First-principles data

PET-OMat-S (machine-learned potential) run on NbVPt8 (Cmmm, No. 65), constrained to the NbVAu8 lattice (remark: without LO-TO splitting) finished: highest zone-center phonon frequency = 193 cm⁻¹
DFT-PBEsol run on MgCdGe2As4 (I-4) (remark: without LO-TO splitting) finished: highest zone-center phonon frequency = 290 cm⁻¹
DFT-r2SCAN run on CoSi (Pnma, No. 62), uniaxial strain ∥ [010]: +0.5% (remark: without LO-TO splitting) finished: highest zone-center phonon frequency = 465 cm⁻¹ [experiment: unstrained CoSi (P213): highest zone-centre phonon = 420 cm⁻¹ (single crystal, infrared reflectivity)]
rVV10 run on HfNI (P4/nmm, No. 129) (remark: without LO-TO splitting) finished: highest zone-center phonon frequency = 667 cm⁻¹
DFT-PBEsol run on Fe2P-type Pd2Ge, +2% equibiaxial strain in (0001) (remark: without LO-TO splitting) finished: highest zone-center phonon frequency = 234 cm⁻¹
DFT-r2SCAN run on Mn3Al2Sn (P-3m1, No. 164) (remark: without LO-TO splitting) finished: highest zone-center phonon frequency = 274 cm⁻¹
PET-MAD-S 1.6 (machine-learned potential) run on V4MoAl (P4/mmm) (remark: without LO-TO splitting) finished: highest zone-center phonon frequency = 333 cm⁻¹
BEEF-vdW run on Ag4IrCu (I422, No. 97) (remark: without LO-TO splitting) finished: highest zone-center phonon frequency = 246 cm⁻¹
DFT-HSE06 run on MgHf2Ti (P4/mmm, No. 123) (remark: without LO-TO splitting) finished: highest zone-center phonon frequency = 242 cm⁻¹
DFT-PBEsol run on ilmenite-type ZnTiO3 (R-3) (remark: without LO-TO splitting) finished: highest zone-center phonon frequency = 688 cm⁻¹
PET-MAD-S 1.6 (machine-learned potential) run on ScAgGa (P-6m2), -0.75% uniaxial strain along [1-100] (remark: without LO-TO splitting) finished: highest zone-center phonon frequency = 209 cm⁻¹
DFT-r2SCAN run on La4Lu (R-3m, No. 166), P = 2 GPa (remark: without LO-TO splitting) finished: highest zone-center phonon frequency = 93 cm⁻¹
SevenNet-0+D3(BJ) (machine-learned potential) run on TiAs2O6Br2 (P-3, No. 147) (remark: doubtful: the cells may differ in a second way, such as a distortion that only some of them made, so their differences needn't come from the stated change; without LO-TO splitting) finished: highest zone-center phonon frequency = 882 cm⁻¹
DFT-r2SCAN run on YCo (Cmcm, No. 63), constrained to the YGe lattice (remark: without LO-TO splitting) finished: highest zone-center phonon frequency = 285 cm⁻¹
DFT-HSE06 run on InGa2AsSb2 (P3m1, No. 156), -3% equibiaxial strain in (10-10) (remark: without LO-TO splitting) finished: highest zone-center phonon frequency = 236 cm⁻¹
rVV10 run on VMoSe3Te (P3m1, No. 156) (remark: without LO-TO splitting) finished: highest zone-center phonon frequency = 314 cm⁻¹
DFT-r2SCAN run on VB2 (R-3m, No. 166), constrained to the CrB2 lattice (remark: without LO-TO splitting) finished: highest zone-center phonon frequency = 1041 cm⁻¹
DFT-r2SCAN run on Mg4NbPN6 (Cm), on the lattice of Mg4AsPN6 (remark: without LO-TO splitting) finished: highest zone-center phonon frequency = 976 cm⁻¹
vdW-DF2 run on LiI (P-3m1, No. 164) (remark: without LO-TO splitting) finished: highest zone-center phonon frequency = 278 cm⁻¹ [experiment: LiI (Fm-3m): highest zone-centre phonon = 144 cm⁻¹ (film, far-infrared transmission)]
DFT-PBEsol run on MnZn2CoSe4 (P-42m), +1.5% uniaxial strain along [001] (remark: doubtful; without LO-TO splitting) finished: highest zone-center phonon frequency = 270 cm⁻¹
PET-OMAD-S (machine-learned potential) run on Bi2Se3 (P2_1/m, No. 11) (remark: without LO-TO splitting) finished: highest zone-center phonon frequency = 171 cm⁻¹ [experiment: Bi2Se3 (R-3m): highest zone-centre phonon = 178 cm⁻¹ (at 4 K, by Raman scattering, on a single crystal)]
DFT-r2SCAN run on Ag4Al3 (Immm, No. 71), (001) plane strained biaxially by +2%, remaining dimensions unchanged (remark: without LO-TO splitting) finished: highest zone-center phonon frequency = 273 cm⁻¹
DFT-r2SCAN run on Pt5Cd (Cmmm) (remark: without LO-TO splitting) finished: highest zone-center phonon frequency = 187 cm⁻¹
DFT-r2SCAN run on Mg2Cd2HgTe5 (R3m, No. 160), P = 4.5 GPa (remark: without LO-TO splitting) finished: highest zone-center phonon frequency = 302 cm⁻¹